At the PBE level, the europium palladium platinum arsenide EuPdPtAs₂ (P4/nmm, #129) (+3% biaxial strain in the (001) plane) shows a maximum local spin moment of 6.498 Bohr magnetons, a strain energy of 9.514 meV/atom and a mean biaxial stress (tension positive) of 2.586 GPa.
When CdCr2S4 (normal cubic spinel, Fd-3m) is measured, the ordered moment is 3 μB (single crystal, for Cr, 2 K, SQUID magnetometry). According to PBE+U, spinel CdCr2S4 (Fd-3m) (spins ferromagnetic) has a maximum local spin moment of 2.962 Bohr magnetons.
At the r2SCAN level, Ba2TiRuO6 (Amm2) (remark: doubtful) shows a maximum local spin moment of 1.413 Bohr magnetons.
In the lab, MnS (α, Fm-3m) shows an ordered moment of 5 μB (for Mn, 4.2 K). At the LDA level, MnS (Cmc21) shows a maximum local spin moment of 3.706 Bohr magnetons.
At the r2SCAN level, Cs2K2Mn3O5 (P-1) shows a maximum local spin moment of 4.390 Bohr magnetons.
According to optB88-vdW, SeTe₃VW (P3m1, #156) has a maximum local spin moment of 0.987 Bohr magnetons.
According to PBE, Ba₂CoH₆O₆ (P2₁/c, #14) (+3.6% biaxial strain in the (010) plane) has a maximum local spin moment of 2.456 Bohr magnetons, a strain energy of 4.981 meV/atom and a mean biaxial stress (tension positive) of 1.867 GPa.
According to WC, the lithium vanadium fluoride LiVF₃ (R3̄, #148) (+0.5% biaxial strain in the (0001) plane) has a maximum local spin moment of 2.273 Bohr magnetons.
At the PBE+U level, TiMn3P4O16 (Pm) shows a maximum local spin moment of 4.600 Bohr magnetons.
According to r2SCAN, Li4Co3Sn5O16 (Cm) has a maximum local spin moment of 3.020 Bohr magnetons.
According to PBE, the vanadium tungsten selenide VWSe₅ (Pmn2₁, #31) (at 2.5 GPa) has a maximum local spin moment of 0.663 Bohr magnetons.
At the PBE level, LuCo₆Sn₆ intermetallic (P6/mmm, #191) shows a maximum local spin moment of 0.000 Bohr magnetons.